| crystal | space group | method | average volume per atom [Å³/atom] | experiment |
|---|---|---|---|---|
| MnSr2TeO6 | I4/m | r2SCAN+U | 13 | - |
| AlCuS2 | P3m1 | r2SCAN | 16 | AlCuS2 (I-42d): volume = 18.57 Å³/atom (diffraction) |
| Co17Sr2 | R-3m | PBE | 13 | - |
| NiNa2O2 | Immm | PBE | 13 | NiNa2O2 (Cmc21): volume = 11.84 Å³/atom (diffraction) |
| Cs3MnO4 | P21/m | r2SCAN+U | 23 | - |
| CdHg2 | I4/mmm | r2SCAN | 24 | - |
| Al5Mg24 | I-43m | PBEsol | 22 | - |
| Mg2In | P-62m | r2SCAN | 23 | - |